Crystal, Space group, System, Functional, Remark, Result, expt.
tetragonal ordered Mg₀.₅Zn₀.₅O, "I4₁/amd, #141", -, PBE0@PBE, -, calculated smallest direct gap 5.060 eV, "Mg0.5Zn0.5O (alloy, P63mc): band gap = 4.5 eV (film)"
kyanite (Al2SiO5), P-1, "neutral Si vacancy (site 1 of 2), 32-atom cell, from the pure elements", DFT-LDA, doubtful: it includes the strain energy of another functional's geometry, formation energy 16.09 eV, -
orthorhombic WGeSi (100) surface, "Ibam, #72", 8.0 Å thick layer, DFT-LDA, doubtful: it includes the strain energy of another functional's geometry, surface energy 2.26 J/m², -
YAlO3, R-3c, "(11-20) surface, 8.0 Å film", RPBE, -, electron affinity 2.15 eV, -
cubic AgAu₃, "Pm-3m, #221", -, PET-OMAD-S (machine-learned potential), -, shear modulus (Hill average) 28.39 GPa; Young's modulus (Hill average) 79.97 GPa; energy of mixing from Ag and Au in the Fm-3m structure -42.84 meV/atom, -
orthorhombic calcium magnesium silicide (CaMgSi), "Pnma, #62", "neutral magnesium monovacancy, 24-atom simulation cell", DFT (PBEsol), -, calculated gap between filled and empty levels 0.000 eV, -
Ba4Nb2O9, P63/m, -, DFT (PBEsol), -, formation energy -2.94 eV per atom, -
monoclinic InCu₇O₄, "C2/m, #12", "neutral copper monovacancy (site 3 of 4), 24-atom cell, μ_i = μ_i(pure element)", DFT-LDA, doubtful: it includes the strain energy of another functional's geometry, formation energy 0.71 eV, -
orthorhombic Ba₂BiSb₂ (001) surface, "Immm, #71", 10.0 Å thick layer, DFT (PBE), -, calculated band gap 0.00 eV, -
NbWMo2Se8, P-6m2, "As substituting for Se (site 4 of 4), 1 in 24", rev-vdW-DF2, -, density of states within about 0.4 eV of the Fermi level 0.367 states/eV per atom, -
yavapaiite-type BaSnP₂O₈, -, "neutral oxygen monovacancy (site 2 of 3), 36-atom cell, μ_i = μ_i(pure element)", DFT (PBE), -, formation energy 3.73 eV, -
FeNiTe2, P-3m1, -, optB86b-vdW, doubtful: it includes the strain energy of another functional's geometry, formation energy -0.05 eV per atom, -